According to PBEsol, ScBi3Al2O9 [C2/m, no. 12] (using the ScBi3Fe2O9 cell parameters) has a mean distance to the nearest neighbour of 2.013 Å and a mean distance from the Al site to its 6 nearest neighbours of 1.923 Å.
At the r²SCAN0 level, ordered In0.5Ga0.5S0.5Se0.5 [R3m, no. 160] (under biaxial strain of -1.6% in the (0001) plane) shows a theoretical band gap of 2.83 eV.
According to PBEsol, In2Al2NAs3 [Amm2, no. 38] (remark: doubtful: the average over energy may be far from the value at the Fermi level itself, and can even change the other way) has a density of states within about 0.2 eV of the Fermi level of 0.126 states/eV per atom.
At the r2SCAN level, ordered In0.5Ga0.5P0.5As0.5 [Cm, no. 8] (+3% [001] uniaxial strain) shows a lattice constant a of 13.52 Å, a lattice constant b of 4.054 Å, a lattice constant c of 7.292 Å, a density of 4.899 g/cm³, a mean distance to the nearest neighbour of 2.453 Å and a shortest distance from In to its first shell of neighbours of 2.529 Å.
According to MS-PBEl, HfSe2 [R-3m] (remark: doubtful: it includes the strain energy of another functional's geometry) has a formation energy of -1.33 eV/atom.
At the G0W0+BSE level, Rb2PdH6 [Fm-3m, no. 225] (biaxially strained by +1% in the (001) plane, cell otherwise fixed) shows a binding energy of the lowest direct exciton of 1.408 eV and a refractive index at 589 nm with excitons of 1.757.
At the r²SCAN+D3(BJ)-ATM level, BaSbTe2F [P21/c, no. 14] shows a formation energy of -1.74 eV/atom.
According to MACE-MPA-0 (machine-learned potential), HfFe4Al8 [I4/mmm, no. 139] (under 5 GPa) has an elastic constant C44 of 74.92 GPa, a Poisson's ratio (Hill average) of 0.252, a longitudinal speed of sound in a polycrystal of 7.003 km/s, a transverse speed of sound in a polycrystal of 4.033 km/s and an elastic Debye temperature of 558.6 K.
In experiments on unstrained C16H11ClO (P1), the volume is 10.22 Å³/atom (100 K, diffraction). At the PET-MAD-S 1.6+D3(BJ) (machine-learned potential) level, C16H11ClO [P1] (+1% biaxial strain in the (001) plane) shows a volume of 10.2 Å³/atom.
According to optPBE-vdW, K2LiBi [Cmcm, no. 63] has a transverse speed of sound in a polycrystal of 1.586 km/s and an elastic Debye temperature of 156.7 K.
At the N12 level, PdPbF6 [R-3m, no. 166] (remark: doubtful) shows a hole mass (harmonic mean over directions) of 2.520 m_e.
According to RPA@r²SCAN, SrNa2S2 [I4/mmm, no. 139] (remark: doubtful: it includes the strain energy of another functional's geometry) has a formation energy of -1.59 eV/atom.
According to LAK, ordered AlAs0.75Sb0.25 [R3m, no. 160] (+2% [0001] uniaxial strain) has a volume of 25.6 Å³/atom.
At the Tersoff (force field) level, ideal β-cristobalite silicon dioxide (ε = +4.5% along [111], all other strain components zero) shows an energy relative to the unstrained cell of 19.95 meV/atom and a uniaxial stress, positive in tension of 7.702 GPa.
At the SCAN+rVV10 level, BiInSe3 [R3m, no. 160] shows a formation energy of -0.45 eV/atom.
At the SOGGA11 level, Ti4AuC2As [P-6m2, no. 187] shows a density of states within about 0.2 eV of the Fermi level of 0.752 states/eV per atom.
At the GAM level, KIn2TiCl6 [R3] (remark: doubtful: it includes the strain energy of another functional's geometry) shows a formation energy of -1.31 eV/atom.
At the PBEsol+DMFT level, AlB2-type manganese diboride [P6/mmm, no. 191] (shear strain of +2.25% between the [1-100] and [0001] directions) shows a largest lasting moment of a d shell in the paramagnet of 1.820 μB and a largest instantaneous moment of a d shell of 2.499 μB.
According to r²SCAN+rVV10, Na2RuBr6 [R-3] has a volume of 27.2 Å³/atom.
According to r2SCAN, Th2NAsO [P1] has an electron effective mass of 0.71 m_e.
Measurements on unstrained SnSe (orthorhombic, distorted NaCl, Pnma) find a hole mass of 0.15 m_e. According to r2SCAN, tin(II) selenide (SnSe) [I4/m, no. 87] (biaxially strained by +1.6% in the (001) plane, cell otherwise fixed) has a hole mass (harmonic mean over directions) of 0.768 m_e.
According to HSE06, In3P2As [Immm] (remark: doubtful: it includes the strain energy of another functional's geometry) has a formation energy of -0.03 eV/atom.
According to r2SCAN, CaNi2As2 [P4/nmm] (-1.5% biaxial strain in the (001) plane) has a strain normal to the (001) plane of 1.487 %.
At the PBEsol level, ordered InAs0.4Sb0.6 [Imm2, no. 44] shows a volume of 31.8 Å³/atom.